Q: What does PBEsol give for BaCa2Al (Cmcm, orthorhombic) (fixed BaCa2Sn cell)?
A: The Debye characteristic temperature from elastic data is 182.2 K.

Task: estimate the r²SCAN result for LiAgAl2Sn2Se8 (Imm2) (+1.5% uniaxial strain along [001], other dimensions held).
Answer: lowest photon energy hν with α ≥ 10 μm⁻¹ 2.558 eV, power reflection coefficient at 589 nm 25.32 %, n(589 nm) 2.981, k (589 nm) 0.342, n(193 nm) 1.890 and k (193 nm) 2.260

Task: estimate the PBEsol result for InSnAs (I4mm, tetragonal).
Answer: atomic volume 23.6 Å³/atom

Task: estimate the WC result for Hg2Cd3Te5 (R3m, rhombohedral) (fixed Hg2Zn3Te5 cell).
Answer: theoretical direct band gap 0.360 eV

Task: estimate the PET-MAD-S 1.6 (machine-learned potential) result for In4GaAlSb6 (Cm).
Answer: incompressibility 45 GPa

Task: estimate the PBEsol result for U2PN2 (I4/mmm, tetragonal) (remark: without LO-TO splitting).
Answer: highest phonon wavenumber at q = 0 (without LO–TO splitting) 577 cm⁻¹

Q: What does PBEsol give for YAg3Al2 (Cmmm, orthorhombic)?
A: The theoretical electronic band gap is 0.00 eV.

Task: estimate the r²SCAN result for thallium pentasulfide (Tl2S5) (C2/m, monoclinic).
Answer: crystallographic density Dx 5.461 g cm⁻³, average nearest-neighbor distance 2.419 angstrom, cell parameter a 10.33 angstrom, cell length b 8.159 angstrom, cell parameter along the c axis 4.533 angstrom and lattice parameter β (conventional cell) 115.0 deg
When Tl2S5 (orthorhombic, P212121) is measured, the density is 5.19 g/cm³.

Q: What does EAM (force field) give for Pt5Ti2Al7 (Cmmm) (remark: doubtful: it relaxed to a cell whose proportions differ from the given one's by over 8%)?
A: The lowest ω_opt(Γ) (< 0 if imaginary) is 45.86 cm⁻¹.

Task: estimate the HSE06 result for LiCaLuF6 (P3) (-0.8% uniaxial strain along [1-100]).
Answer: theoretical electronic band gap 10.29 eV

Q: What does HSE06+D3(BJ) give for InHSe (P-1, triclinic) (remark: doubtful: it includes the strain energy of another functional's geometry)?
A: The ΔHf is -0.36 eV atom⁻¹.

Task: estimate the LDA result for MgGeS2 (P4/mmm, tetragonal).
Answer: incompressibility 78 GPa

Q: What does OFR2 give for CoNi3Cu4 (P4mm, tetragonal)?
A: The magnetization M is 0.40 μB/atom.

Task: estimate the OFR2 result for CoIn2 (Fm-3m, cubic) (fixed PdIn2 cell).
Answer: density of electronic states g(E) within roughly 0.2 eV on either side of the Fermi level 0.894 states/eV per atom, average electron speed at the Fermi level 4.693 10⁵ m/s, DOS spin polarization near EF -5.29 % and largest local spin magnetic moment μ_spin 0.124 μB

Task: estimate the PET-OMat-S (machine-learned potential) result for fcc titanium.
Answer: Hill shear modulus 34.29 GPa, Hill-averaged Young's modulus 90.74 GPa, C11 116.0 GPa, C12 70.13 GPa, C44 44.88 GPa and Hill-averaged Poisson ratio 0.323
Experiment gives Ti (P63/mmc) a shear modulus of 43.4 GPa (single crystal, Hill average of measured single-crystal constants), a Young's modulus of 110 GPa (approximate) and a Poisson's ratio of 0.34 (>99% purity).

Task: estimate the PET-MAD-S 1.6+D3(BJ) (machine-learned potential) result for C6Al2Cl10N2S4 (P-1, triclinic).
Answer: ΔHf -0.66 eV atom⁻¹